Calculated properties

K₂AgSbO₄ (space group I4̄), +2% biaxial strain in the (001) plane / DFT-r2SCAN / calculated minimum direct band gap: 1.302 eV
Hf₂AlN₃ (space group Immm) / DFT-HSE06 / formation energy: -1.4 eV per atom
Ir₅Al₄Ge (space group P4/mmm), -1% uniaxial strain along [110] / HISS (remark: doubtful) / energy relative to the unstrained structure: 1.316 meV/atom
RbCuS (space group Cmcm) / MS-PBEl / volume per atom: 36 Å3/atom
NiIn₂ (space group P4/mmm) / DFT-PBEsol / compression modulus: 92 GPa
Mo₆B₃C (space group Amm2), -1.5% biaxial strain in the (001) plane / DFT-r2SCAN / distance from C to its farthest first-shell neighbor: 2.385 Å
SrPb₃S₄ (space group Cmmm) / DFT-PBEsol (remark: without LO-TO splitting) / maximum zone-center phonon frequency (no LO-TO splitting): 244 1/cm
Ca2HfZrSbP3 (space group Pm), +1% biaxial strain in the (001) plane, other dimensions held / DFT-r2SCAN / wavenumber of the lowest-lying optical phonon at the Brillouin zone centre (negative if imaginary): 73.73 1/cm
Ruddlesden-Popper Sr2TiO4 (space group I4/mmm), +0.75% shear strain between [001] and [110] / TASK / calculated band gap: 2.8 eV; vs expt.: unstrained Sr2TiO4 (K2MgF4-type layered perovskite, I4/mmm): band gap = 3.46 eV (powder, diffuse reflectance spectroscopy)
MgY₂S₃ (space group P3̄m1) / DFT-HSE06 (remark: doubtful: it includes the strain energy of another functional's geometry) / formation energy: -2.0 eV per atom
Mg₅HgSe₄Te₂ (space group P3m1) / DFT-r2SCAN / volume per atom: 29 Å3/atom
CdLuNO (space group Pmma) / SevenNet-l3i5 (machine-learned potential) / formation energy: -1.5 eV per atom
AlSi₃C₃N (space group Pm) / DFT-r2SCAN / density: 3.232 g/cm3 / ⟨dNN⟩: 1.857 Å / unit cell dimension a: 5.029 Å / cell length b: 3.081 Å / cell length c: 5.346 Å / interaxial angle β in the conventional cell: 90.21 degrees
In₂C₃N₆ (space group C2/m), +1.5% uniaxial strain along [100] / DFT-HSE06 (remark: without LO-TO splitting) / maximum zone-center phonon frequency (no LO-TO splitting): 2164 1/cm
ordered Mg₀.₅Cd₀.₅S₀.₅Te₀.₅ (space group R3m) / DFT-PBEsol (remark: without LO-TO splitting) / maximum zone-center phonon frequency (no LO-TO splitting): 275 1/cm
alpha-Ga4GeO8 (space group C2/m) / DFT-r2SCAN / calculated band gap: 3.1 eV